DFT results

According to r2SCAN+D4, Cd2SiTe4 (space group I-42m) has a hole mass (harmonic mean over directions) of 0.516 m_e.
At the DFT-r2SCAN level, Ru10SiGe (space group C2/m) (remark: doubtful: the cell and its end members may not have kept one structure) shows an energy of mixing from Ru5Si and Ru5Ge in the Cmmm structure of 1.741 meV/atom.
At the DFT-HSE06 level, Al₃B₂As₅ (space group R3m) (+1.2% biaxial strain in the (10-10) plane) shows a lattice constant c of 47.49 Å, a density of 4.077 g/cm³, a mean distance to the nearest neighbour of 2.249 Å, a shortest distance from B to its first shell of neighbours of 2.078 Å, a longest distance from B to its first shell of neighbours of 2.282 Å and a strain normal to the (10-10) plane of -0.635 %.
At the SCAN level, MgYSn₂ (space group P4/mmm) (+1.5% shear strain between [001] and [110]) shows a density of states within about 0.2 eV of the Fermi level of 0.435 states/eV per atom, a mean Fermi velocity of 7.554 10⁵ m/s, an energy relative to the unstrained cell of 0.551 meV/atom and a shear stress of 0.472 GPa.
According to DFT-r2SCAN, CsInH₄ (space group F-43m) has a lowest optical phonon at the zone centre (negative if imaginary) of -77.21 cm⁻¹, a mean electronic relative permittivity of 2.586, a long-wavelength refractive index (mean over directions) of 1.608 and a birefringence (extraordinary less ordinary index) of 0.000.
At the CHGNet 0.3.0 (machine-learned potential) level, CsNdS2 (space group P63/mmc) (-1.5% biaxial strain in the (0001) plane) shows a volume of 31.3 Å³ per atom.
According to rSCAN, InGaPAs (space group P3m1) has a calculated band gap of 0.39 eV.
According to HSE12s, Zr4RhGa (space group I422) has a calculated band gap of 0.00 eV.
According to SevenNet-l3i5 (machine-learned potential), YInS2 (space group R-3m) has a bulk modulus of 36 GPa.
According to sX-LDA, TaAuAl (space group P4/nmm) has a density of states within about 0.2 eV of the Fermi level of 0.409 states/eV per atom.
According to MACE-MPA-0 (machine-learned potential), MgIr₄Zn₂Ga (space group P4/mmm) has a volume of 14.2 Å³ per atom.
At the mBEEF level, ordered Ba₀.₇₅Ca₀.₂₅Te (space group Cmmm) shows a calculated band gap of 2.27 eV.
According to MACE-MPA-0 (machine-learned potential), Na2CdSnSe3S (space group P1) has a volume of 30.6 Å³ per atom.
According to SCAN, bismuth oxyselenide (space group I4/mmm) (+2.4% shear strain between [100] and [001]) has an energy relative to the unstrained cell of 0.329 meV/atom and a shear stress of 0.262 GPa.
According to MS-PBEl, Hg₅S₃SeTe (space group R3m) has an energy of formation of -0.11 eV per atom.
At the PBEsol+D3(BJ) level, Li2MgZnAs2 (space group P-4m2) shows a calculated band gap of 0.98 eV.
According to optB88-vdW+U, TaV₂MoO₆ (space group R3) (at 2.5 GPa) (remark: doubtful: the run may have ended in a false, metastable or unconverged electronic or spin state) has a net moment of 0.47 μB per atom.
At the MACE-MPA-0 (machine-learned potential) level, Mn2RuC6N6 (space group P-31m) (remark: not the ground state) shows a lowest optical phonon at the zone centre (negative if imaginary) of 125.2 cm⁻¹.
According to DFT-r2SCAN, CaSn₂As (space group P4/mmm) has a density of states within about 0.2 eV of the Fermi level of 0.455 states/eV per atom.
At the AM05 level, ScLiGaAl (space group Pmmm) shows a volume of 16.8 Å³ per atom.
According to DFT-HSE06, ZrGaSi (space group P-6m2) has a volume of 17.1 Å³ per atom.
At the HSE12s level, VNi (space group P21/m) (+1.6% uniaxial strain along [010]) shows a calculated band gap of 0.00 eV.
At the DFT (LDA) level, La2YF3At6 (space group Cm) (remark: doubtful: it includes the strain energy of another functional's geometry) shows an energy of mixing from LaFAt2 and YFAt2 in the R3m structure of 3.961 meV/atom.
At the AM05 level, low cristobalite (silica) shows a volume of 15.5 Å³ per atom. Experiment gives it a volume of 14.36 Å³/atom (301 K, diffraction).